Computed values

CsBiO2 [C2/c, No. 15] by HISS -> calculated width of the largest electronic gap close to E_F 3.849 eV, calculated HOMO-LUMO energy gap ΔE_HL 3.849 eV
LiThNSe [R-3m, No. 166], Cd_Li, substituted fraction x = 1/8 by DFT (r2SCAN) -> calculated width of the largest electronic gap close to E_F 1.866 eV, calculated HOMO-LUMO energy gap ΔE_HL 0.000 eV
AgAlO2 [Pna21], Nb substituting for Al, 1 in 8 by DFT (PBEsol) -> calculated width of the largest electronic gap close to E_F 0.757 eV, calculated HOMO-LUMO energy gap ΔE_HL 0.757 eV [observed: undoped AgAlO2 (Pna21): band gap 2.95 eV (powder)]
anti-K2NiF4-type Ca4Bi2O, Cl_O, substituted fraction x = 1/5 by DFT (PBEsol) -> calculated width of the largest electronic gap close to E_F 0.886 eV, calculated HOMO-LUMO energy gap ΔE_HL 0.000 eV
orthorhombic CaGeO3 perovskite, Sc_Ca, substituted fraction x = 1/8 by DFT (PBEsol) -> calculated width of the largest electronic gap close to E_F 2.370 eV, calculated HOMO-LUMO energy gap ΔE_HL 0.000 eV
SrTlSCl [R3m, No. 160], Se_S, substituted fraction x = 1/7 by HISS -> calculated width of the largest electronic gap close to E_F 3.775 eV, calculated HOMO-LUMO energy gap ΔE_HL 3.775 eV
Mg3VO4 [Pm-3m, No. 221], neutral vanadium antisite on the magnesium site, supercell of 32 atoms by hybrid DFT (HSE06) -> calculated width of the largest electronic gap close to E_F 2.614 eV, calculated HOMO-LUMO energy gap ΔE_HL 2.614 eV, total spin magnetic moment of the cell 3 μ_B, max. atomic spin moment m_s 2.613 μ_B
Ruddlesden-Popper Sr2TiO4 [I4/mmm], Ru substituting for Ti, 1 in 5 by hybrid DFT (HSE06) (remark: doubtful) -> calculated width of the largest electronic gap close to E_F 2.006 eV [observed: undoped Sr2TiO4 (Ruddlesden-Popper n=1 layered perovskite, tetragonal, I4/mmm): band gap 3.33 eV (powder, UV-Vis diffuse reflectance)]